compound  symmetry  system  experimental value  method  remark  result
AsAuBi  P213  neutral Bi_i, 24-atom cell  -  DFT (r2SCAN)  -  largest shift of a host atom 2.307 Å
U2Ni2Sn  P4/mbm  (100) surface, 6.7 Å film  bulk U2Ni2Sn (P4/mbm): band gap 0 eV (a metal, no gap)  hybrid DFT (HSE06)  -  theoretical band gap 0.00 eV
Cr2Te2BrI  Pmm2  -  -  r2SCAN+D3(BJ)  -  lattice constant a 3.828 Å; lattice constant b 5.460 Å; lattice constant c 8.068 Å; density 5.574 g/cm³; mean distance to the nearest neighbour 2.658 Å; mean spacing of the layers 8.068 Å
As3Fe2TiZr3  Amm2  -  -  DFT (r2SCAN)  -  bulk modulus 141 GPa
RhSnZr6  Pm-3  Au_Rh, 1 in 4  -  DFT-PBEsol  -  density of states within about 0.4 eV of the Fermi level 1.032 states/eV per atom
CO2Zr6 (10-10) surface  P-31m  14.6 Å film  -  DFT (r2SCAN)  -  density of states within about 0.2 eV of the Fermi level 0.744 states/eV per atom
orthorhombic antiperovskite OSiSr3  -  -  -  r2SCAN+rVV10  -  energy of formation -1.53 eV per atom
Sc5In2GaN8  Cm  neutral N vacancy (site 6 of 8), 32-atom cell  -  hybrid DFT (HSE06)  -  theoretical widest gap near the Fermi level 1.409 eV; theoretical gap between filled and empty levels 0.000 eV
NiAs-type TiSe  P63/mmc  Mo substituting for Ti, 1 in 18  -  AM05  doubtful: it includes the strain energy of another functional's geometry  substitution energy 2.11 eV
SnTi3  Pm-3m  -  -  DFT (r2SCAN)  -  density of states within about 0.4 eV of the Fermi level 1.347 states/eV per atom
AlGa4N8ScY2  Amm2  -  -  PET-OMAD-S (machine-learned potential)  -  energy of formation -0.99 eV per atom
Cd6S7Zn  I-4m2  neutral V_S (site 3 of 4), 28-atom cell, from the pure elements  -  DFT-PBEsol  -  defect formation energy 2.59 eV
BiMg2N (11-20) surface  R-3m  8.2 Å film  -  DFT (r2SCAN)  -  density of states within about 0.2 eV of the Fermi level 0.416 states/eV per atom
BiO2  C2/c  Zr substituting for Bi (6-fold site), 1 in 12  undoped BiO2 (monoclinic, C2/c): optical gap 2.0 eV (powder, UV-Vis diffuse reflectance)  DFT-PBEsol  doubtful: it relaxed to a cell whose proportions differ from the given one's by over 8%  theoretical widest gap near the Fermi level 1.241 eV; theoretical gap between filled and empty levels 0.000 eV
As2SSc3 (010) surface  Immm  5.3 Å film  -  DFT (r2SCAN)  doubtful  work function 3.49 eV
Al2As6BGaIn2  Cm  -  -  DFT (r2SCAN)  -  energy of formation -0.31 eV per atom